Calculated properties

Formula  Symmetry  Case  Functional  Remark  Highest zone-center phonon frequency [cm⁻¹]  observed
HfNb3CN3  No. 221  -  PBEsol  without LO-TO splitting  566  -
CsZn2GaSe4  No. 23  -  PET-OMAD-S (machine-learned potential)  without LO-TO splitting  335  -
rhombohedral BaBiO3  R-3  +2.25% biaxial strain in the (11-20) plane, other dimensions held  PBEsol  doubtful: the cells may differ in a second way, such as a distortion that only some of them made, so their differences needn't come from the stated change; without LO-TO splitting  444  unstrained BaBiO3 (monoclinic distorted perovskite, C2/m): highest zone-centre phonon = 570 cm⁻¹ (Raman scattering)
LaAuSeTe  No. 166  -  SevenNet-l3i5 (machine-learned potential)  without LO-TO splitting  163  -
ordered Hg0.2Zn0.8S0.2Se0.8  No. 160  +1% biaxial strain in the (10-10) plane, other dimensions held  MACE-MPA-0 (machine-learned potential)  without LO-TO splitting  286  -
cristobalite-type boron arsenate  No. 82  +2.4% biaxial strain in the (110) plane, other dimensions held  PET-MAD-S 1.6 (machine-learned potential)  without LO-TO splitting  964  -
MgIrZn  No. 38  -  PBEsol  without LO-TO splitting  341  -
Ga3AlNSb3  No. 8  -  PBEsol  without LO-TO splitting  631  -